- SrZr2O5 (C2/m, No. 12): r2SCAN average volume per atom 14.0 A^3/atom
- Sm2CuO4 (samarium cuprate) (Cmce, No. 64): r²SCAN+U K0 125 GPa
- NaCd6Al5As4S8 (R3m, No. 160): r²SCAN+rVV10 K0 63 GPa
- V3O5 (trivanadium pentoxide) (C2/c, No. 15): r²SCAN+U (remark: the magnetic order is undecided) max. atomic moment 1.57 μ_B, net magnetization 0.60 T, lowest energy among non-FM spin configurations, referenced to FM 1 meV per magnetic atom [experiment: V3O5 (P2/c): ordered moment 0.67 μB (for V, 1.5 K, neutron powder diffraction)]
- V4AlC4 (I4/m, No. 87), (130) facet: PBEsol electron work function 4.15 eV
- ZrSeS2 (P21/m, No. 11): diffusion Monte Carlo on cohesion (with LDA's fixed nodes) DMC cohesive energy 4.97 eV atom⁻¹
- IrWO5 (Pnna, No. 52): r²SCAN+rVV10 (remark: the magnetic order is undecided) max. atomic moment 0.42 μ_B, net magnetization 0.15 T, modulus of the electron spin polarization P(EF) 70 %, lowest energy among non-FM spin configurations, referenced to FM 0.0 meV per magnetic atom
- BiSb2Se5 (P21/m, No. 11): r²SCAN+rVV10 average volume per atom 28.5 A^3/atom
- Na2Mg3Pb2 (Ibam, No. 72): r2SCAN calculated density 4.92 g/cm3, ΔE vs. competing phases -9 meV atom⁻¹, cohesion energy 2.08 eV atom⁻¹, density of states at the Fermi level 0.01 per eV per atom
- Mn5PtAs2 (I4/mcm, No. 140): r²SCAN+rVV10 magnetic moment 0.00 Bohr magnetons per atom
- LiAlH4 (lithium aluminum hydride) (P21212, No. 18): HSE06 calculated smallest direct band-gap energy Eg,dir 4.74 eV
- Cr3CAs (Cmcm), (130) surface: r2SCAN surface energy 1.13 J/m^2
- Cu5FeGa2Rh4O13 (P-6m2, No. 187): r²SCAN+U calculated density 6.57 g/cm3, ΔE vs. competing phases 36 meV atom⁻¹
- RbCuO (Cmcm), no spin: r²SCAN+U E_f -1.10 eV atom⁻¹
- Cu2Be2O5 (P-3m1, No. 164): r2SCAN E_f -1.47 eV atom⁻¹
- Ta5Si4 (Pnma, No. 62): r2SCAN K0 216 GPa
- TiB2 (titanium diboride) (I41/amd, No. 141): r2SCAN average volume per atom 8.4 A^3/atom [experiment: TiB2 (P6/mmm): volume 8.59 Å³/atom (diffraction)]
- Ni2MoO4 (Fd-3m, No. 227), double counting: following, bands: pbesol, kelvin: 600: PBEsol+DMFT at 600 K relative spectral weight of the magnetic ions at the poorer edge of that gap 65 %
- Na2AuAs (Cmcm, No. 63): r²SCAN+rVV10 calculated band gap Eg 0.45 eV
- Y2TiFe6Os3B6 (R-3m): r2SCAN calculated band gap Eg 0.00 eV
- Ti7Si3 (Cmme): r2SCAN calculated density 4.47 g/cm3, ΔE vs. competing phases 28 meV atom⁻¹, cohesion energy 5.29 eV atom⁻¹, density of states at the Fermi level 0.50 per eV per atom
- BeSnBi2 (P3m1): r²SCAN+rVV10 E_f 0.04 eV atom⁻¹
- CuCr5S8 (I-4m2, No. 119): r2SCAN magnetic moment 1.07 Bohr magnetons per atom
- CaScGaH2 (I4mm): r2SCAN magnetic moment 0.00 Bohr magnetons per atom
- NiIn3O6 (Pa-3, No. 205): r²SCAN+U magnetic moment 0.00 Bohr magnetons per atom
- Y2ZrGeSe6 (R-3m, No. 166): r²SCAN+rVV10 average volume per atom 26.4 A^3/atom
- FeIr2 (P-3m1), (01-11) surface: r2SCAN surface energy 2.29 J/m^2
- MnFeAl4 (P4/mmm, No. 123): r2SCAN E_f -0.23 eV atom⁻¹
- Ca3N2 (calcium nitride) (P63/mmc, No. 194): DD-RSH-CAM offset of the lowest direct gap above the band gap calculated with DD-RSH-CAM 0.77 eV
- MnVO3-I: r²SCAN+U shear modulus of elasticity 66 GPa, Young modulus 174 GPa
- CsCe(CO3)2 (C2/c, No. 15): r²SCAN+rVV10 E_f -2.32 eV atom⁻¹
- WGe2 (tungsten digermanide) (I4/mmm, No. 139), no spin: r2SCAN average volume per atom 15.1 A^3/atom